[r2SCAN] Sr3Cu2O4 in No. 12: V/N = 16.8 Å³/atom
[r2SCAN] Hf3TiN5 in No. 63: V/N = 11.3 Å³/atom
[r2SCAN+U] Ti2Ge2O5 in No. 115: density ρ = 4.53 g/cc, energy relative to the most stable decomposition products = 47 meV/atom, DOS at the Fermi level = 0.01 per eV per atom
[r2SCAN0] Ca11La3Sm2O14 in P4mm (remark: 4f moments left out): maximum local magnetic moment = 0.14 μ_B, magnetic polarization J = 0.03 T
[r2SCAN] TiVSi4 in Amm2: bulk modulus B0 = 145 GPa
[r2SCAN+rVV10] Cu5InO4 in P21/c: density ρ = 6.33 g/cc, energy relative to the most stable decomposition products = 83 meV/atom, E_coh per atom = 4.27 eV atom⁻¹
[DD-RSH-CAM with spin-orbit coupling] BaTe2O7 in No. 13: theoretical band gap = 5.58 eV
[r2SCAN] Mn3TiN3 in Pm-3m: maximum local magnetic moment = 3.33 μ_B, magnetic polarization J = 0.52 T, unsigned degree of spin polarisation at EF = 34 %, energy gain of the FM state over the most stable alternative spin configuration = -80 meV per magnetic atom
[r2SCAN+rVV10] ZrRuF8 in P-1: theoretical band gap = 0.78 eV
[r2SCAN] Hf2Nb2Mn6GaAl (11-22) surface in No. 164: γ_surf = 2.14 J/m2
[r2SCAN+rVV10] Bi3GaSe6 in No. 156: ΔEf = -0.45 eV atom⁻¹
[HSE06] CdZn3Si4As8 in No. 81: ΔEf = -0.24 eV atom⁻¹
[r2SCAN+rVV10] Ge2TeS6 in No. 20: V/N = 27.9 Å³/atom
[a learned potential] Li3Pt6Al in No. 65: energy difference E(lowest other structure found) − E(crystal) with both relaxed by an ML potential instead of DFT = -5 meV/atom
[r2SCANh] BiVO4 in Ama2: theoretical minimum direct band gap = 4.00 eV, density ρ = 5.03 g/cc, energy relative to the most stable decomposition products = 145 meV/atom [expt.: BiVO4 (pucherite, Pbcn): density 6.63 g/cm³ (calculated from unit cell, X-ray)]
[rev-vdW-DF2] Tb2SI2 in No. 166 (remark: 4f moments left out): net spin moment = 0.00 μB per atom
[r2SCAN] Ta6ReAu (210) surface in No. 200: work function φ = 4.29 eV
[HSE06 fit to orders] MgVO2 in No. 166, transition: Néel: HSE06 Weiss constant from a fit to ordered spin states = -1606 K
[r2SCAN] PON in C2: ΔEf = -1.06 eV atom⁻¹ [expt.: PON (alloy, I-42d): formation enthalpy -371.7 kJ/mol (298 K, high-temperature solution calorimetry in sodium molybdate melt)]
[r2SCAN] OsN2 in R-3: maximum local magnetic moment = 0.84 μ_B, magnetic polarization J = 0.00 T, unsigned degree of spin polarisation at EF = 0.00 %, energy gain of the FM state over the most stable alternative spin configuration = -20 meV per magnetic atom
[r2SCAN+rVV10] InGaGe2Te in C2221: bulk modulus B0 = 53 GPa
[r2SCAN] Sm2MoMn3Si4 in P-4m2, (104) surface: γ_surf = 1.57 J/m2
[r2SCAN] WRuIr2Pt in No. 11: density ρ = 19.81 g/cc, energy relative to the most stable decomposition products = 98 meV/atom, E_coh per atom = 7.04 eV atom⁻¹, DOS at the Fermi level = 1.04 per eV per atom
[r2SCAN] Cu2GeMoO6 in Ima2: V/N = 13.2 Å³/atom